Task: estimate the GGA-PBEsol result for a (001)-oriented surface of sodium thiophosphate (I-43m, #217) (17.3 Å film).
Answer: calculated Eg (direct) 2.322 eV
In the lab, bulk Na3PS4 (P-421c) shows a band gap of 4.05 eV (powder, UV-vis diffuse reflectance).

Q: What does GGA-PBE give for the (11-20) surface of ScAlO3 (R3c) (7.7 Å film)?
A: The calculated Eg (direct) is 3.699 eV.

Q: What does PBE+D3(BJ) give for a 2D sheet of ScSbTe3 (P2/m, #10) (2 layers)?
A: The calculated Eg (direct) is 0.734 eV.

Q: What does GLLB-SC give for anatase-type zirconia?
A: The calculated Eg (direct) is 7.306 eV.
Experimentally, ZrO2 (monoclinic, P21/c) has a smallest direct gap of 5.3 eV (electron energy loss spectroscopy).

Q: What does GGA-PBEsol give for a (100)-oriented surface of Al3B2P5 (Imm2, #44) (7.2 Å film)?
A: The calculated Eg (direct) is 1.020 eV.

Q: What does PBE+D3 give for a 2D sheet of In2Ga4SeS5 (Cm, #8) (2 layers)?
A: The calculated Eg (direct) is 1.571 eV.

Task: estimate the SCAN result for a 2D sheet of Ge2SSe (Pmc21, #26) (2 layers).
Answer: calculated Eg (direct) 1.452 eV
In the lab, bulk Ge2SSe (alloy, Pnma) shows a smallest direct gap of 1.38 eV (polarised absorption and photoreflectance).

Q: What does PBE+D3(BJ) give for a 2D sheet of InGaTe2 (P63mc, #186) (3 layers)?
A: The calculated Eg (direct) is 0.725 eV.

Task: estimate the HSE06@PBE result for the (11-20) surface of anti-CdCl2-type Cs2O (R-3m) (10.3 Å film).
Answer: calculated Eg (direct) 2.127 eV
When bulk Cs2O (R-3m) is measured, the smallest direct gap is 2.2 eV (powder, 4.2 K, optical absorption).

Task: estimate the HSE06@PBE result for a (100)-oriented surface of MgTaNbO6 (P-421m, #113) (4.7 Å film).
Answer: calculated Eg (direct) 5.127 eV

Q: What does GGA-PBEsol give for a (11-20)-oriented surface of magnesium silicon nitride (R3m, #160) (6.2 Å film)?
A: The calculated Eg (direct) is 1.722 eV.
As measured, MgSiN2 (Pna21) has a smallest direct gap of 6.35 eV (film, optical transmittance).

Task: estimate the HSE06@PBE result for a 2D sheet of W2S3Se (Cm, #8) (3 layers).
Answer: calculated Eg (direct) 1.434 eV